Relaxed structures from a DFT study of Cu on Si's site in Si2CN4 (Aea2)

They can include metastable forms and reference structures, such as a clean host or a free molecule. Learned potentials proposed many of the starting structures, and made any amorphous part.

A periodic cell (C12CuN48Si23, net moment 3 μB), relaxed in DD-RSH-CAM with forces of up to 0.32 eV/Å left:
84
Lattice="10.9346 0 0 5.4673 -6.963 -7.2743 5.4673 6.963 -7.2743" pbc="T T T"
C 16.385 0.016 -14.359
C 10.851 -0.223 -14.001
N 19.402 -1.158 -11.977
N 13.825 -1.15 -11.961
C 13.671 0.028 -11.943
C 19.142 0.008 -11.949
N 13.497 1.212 -11.908
N 18.889 1.169 -11.894
Si 7.672 -4.13 -9.725
Si 13.168 -4.115 -9.688
Si 10.432 -2.797 -9.711
Si 15.899 -2.837 -9.703
Si 16.951 2.785 -9.72
Si 11.457 2.857 -9.701
Si 8.713 4.152 -9.678
Si 14.221 4.176 -9.663
N 16.208 -1.178 -9.492
N 10.74 -1.146 -9.496
C 10.942 0.029 -9.518
C 16.409 -0.011 -9.511
N 11.143 1.205 -9.502
N 16.605 1.168 -9.49
N 17.113 -3.788 -9.085
N 8.932 -3.192 -8.956
N 11.654 -3.741 -8.943
N 14.385 -3.191 -8.935
N 7.498 3.182 -8.927
N 12.962 3.246 -8.943
N 15.712 3.699 -8.932
N 10.224 3.776 -8.929
Cu 5.835 -4.369 -7.318
Si 11.489 -4.137 -7.278
Si 8.801 -2.79 -7.305
Si 14.194 -2.765 -7.265
Si 7.7 2.787 -7.275
Si 13.113 2.831 -7.281
Si 15.88 3.942 -7.271
Si 10.394 4.163 -7.268
N 13.647 -1.156 -7.164
N 11.114 -5.773 -7.076
C 8.194 -0.027 -7.06
C 13.565 0.026 -7.13
N 8.069 1.152 -7.06
N 13.467 1.215 -7.062
N 5.455 5.602 -7.104
N 10.714 5.805 -7.051
N 8.322 -1.215 -7.012
N 7.65 -3.806 -6.474
N 12.978 -3.768 -6.518
N 10.27 -3.18 -6.516
N 15.63 -3.021 -6.467
N 6.19 3.101 -6.494
N 11.633 3.239 -6.519
N 14.377 3.745 -6.531
N 8.887 3.768 -6.521
N 5.327 -6.04 -6.384
Si 13.146 -4.135 -4.852
Si 8.743 4.161 -4.855
Si 14.232 4.15 -4.864
Si 7.693 -4.104 -4.761
Si 4.894 -2.776 -4.844
Si 10.423 -2.783 -4.842
Si 6.027 2.791 -4.806
Si 11.481 2.858 -4.846
C 10.949 0.036 -4.659
N 10.754 -1.142 -4.641
N 11.137 1.21 -4.64
C 5.451 0.008 -4.513
N 5.701 1.175 -4.533
N 5.206 -1.151 -4.435
N 6.172 -3.707 -4.09
N 11.638 -3.744 -4.095
N 8.925 -3.154 -4.05
N 7.524 3.222 -4.084
N 13.017 3.206 -4.134
N 4.805 3.781 -4.106
N 10.242 3.807 -4.12
N 3.42 -3.217 -4.049
N 2.871 -1.183 -2.161
C 2.744 0.005 -2.217
C 8.259 0.027 -2.179
N 2.608 1.188 -2.217
N 8.036 1.195 -2.198
N 8.499 -1.142 -2.104

A periodic cell (C12CuN48Si23, charge -1, net moment 2 μB), relaxed in DD-RSH-CAM with forces of up to 0.12 eV/Å left:
84
Lattice="10.9346 0 0 5.4673 -6.963 -7.2743 5.4673 6.963 -7.2743" pbc="T T T"
C 16.383 0.02 -14.367
C 10.838 -0.182 -13.963
N 13.865 -1.139 -11.954
N 19.385 -1.165 -11.939
C 13.692 0.037 -11.931
C 19.133 0.001 -11.934
N 13.537 1.222 -11.869
N 18.858 1.159 -11.879
Si 7.669 -4.135 -9.731
Si 13.168 -4.113 -9.693
Si 10.429 -2.806 -9.722
Si 15.904 -2.835 -9.702
Si 16.938 2.807 -9.704
Si 11.463 2.856 -9.707
Si 8.711 4.141 -9.679
Si 14.229 4.173 -9.659
N 10.746 -1.153 -9.513
N 16.208 -1.171 -9.503
C 10.945 0.024 -9.533
C 16.403 -0.002 -9.517
N 11.141 1.2 -9.507
N 16.593 1.177 -9.494
N 17.115 -3.794 -9.082
N 8.932 -3.203 -8.958
N 11.657 -3.734 -8.945
N 14.384 -3.179 -8.942
N 7.501 3.174 -8.925
N 12.963 3.242 -8.941
N 15.717 3.73 -8.927
N 10.227 3.771 -8.931
Cu 5.767 -4.45 -7.337
Si 11.499 -4.132 -7.28
Si 8.791 -2.802 -7.304
Si 14.207 -2.767 -7.263
Si 7.678 2.787 -7.267
Si 13.13 2.839 -7.277
Si 15.914 4.075 -7.254
Si 10.394 4.162 -7.271
N 13.624 -1.166 -7.174
N 11.109 -5.767 -7.085
C 8.22 -0.024 -7.069
C 13.548 0.017 -7.136
N 8.102 1.155 -7.066
N 13.447 1.205 -7.068
N 10.715 5.809 -7.061
N 8.344 -1.213 -7.024
N 5.497 5.605 -6.963
N 7.645 -3.81 -6.482
N 12.984 -3.764 -6.513
N 10.27 -3.189 -6.516
N 15.652 -2.989 -6.474
N 6.163 3.047 -6.512
N 11.632 3.237 -6.519
N 14.384 3.741 -6.531
N 8.889 3.765 -6.522
N 5.302 -6.01 -6.384
Si 8.741 4.171 -4.86
Si 14.234 4.151 -4.878
Si 7.688 -4.112 -4.779
Si 13.146 -4.148 -4.847
Si 4.897 -2.779 -4.846
Si 10.418 -2.793 -4.839
Si 6.027 2.787 -4.826
Si 11.483 2.855 -4.846
N 10.748 -1.148 -4.652
C 10.945 0.03 -4.667
N 11.135 1.204 -4.65
C 5.459 0.002 -4.494
N 5.727 1.165 -4.515
N 5.197 -1.155 -4.409
N 6.178 -3.698 -4.089
N 11.639 -3.743 -4.091
N 8.92 -3.154 -4.054
N 7.525 3.23 -4.089
N 13.015 3.207 -4.138
N 4.797 3.761 -4.109
N 10.243 3.805 -4.122
N 3.425 -3.231 -4.049
N 2.874 -1.19 -2.17
C 2.744 -0.003 -2.226
C 8.245 0.029 -2.198
N 2.616 1.182 -2.238
N 8.035 1.201 -2.211
N 8.454 -1.145 -2.148
